{"compound": "CaO₅Ru₂", "space_group": "Cmc2₁", "method": "r²SCAN", "largest atomic magnetic moment [Bohr magnetons]": 0.88, "saturation magnetization [T]": 0.00, "energy of the lowest non-ferromagnetic order relative to the ferromagnetic state [meV per magnetic atom]": -49}
{"compound": "CoK₂O₃", "space_group": "Cmce", "method": "r²SCAN", "largest atomic magnetic moment [Bohr magnetons]": 2.75, "saturation magnetization [T]": 0.00, "energy of the lowest non-ferromagnetic order relative to the ferromagnetic state [meV per magnetic atom]": -317}
{"compound": "B₂Fe₅Si", "space_group": "I4/mcm", "observed": "saturation moment per atom = 1.169 μB (tetragonal Cr5B3-type, powder, 10 K, M(H) magnetisation)", "method": "r²SCAN", "largest atomic magnetic moment [Bohr magnetons]": 2.57, "saturation magnetization [T]": 1.66, "abs((N_↑ − N_↓)/(N_↑ + N_↓)) at EF [%]": 38, "energy of the lowest non-ferromagnetic order relative to the ferromagnetic state [meV per magnetic atom]": 32}
{"compound": "Al₂FeRh", "space_group": "P3̄m1", "method": "r²SCAN", "remark": "the magnetic order is undecided", "largest atomic magnetic moment [Bohr magnetons]": 2.69, "saturation magnetization [T]": 0.53, "abs((N_↑ − N_↓)/(N_↑ + N_↓)) at EF [%]": 25, "energy of the lowest non-ferromagnetic order relative to the ferromagnetic state [meV per magnetic atom]": 3}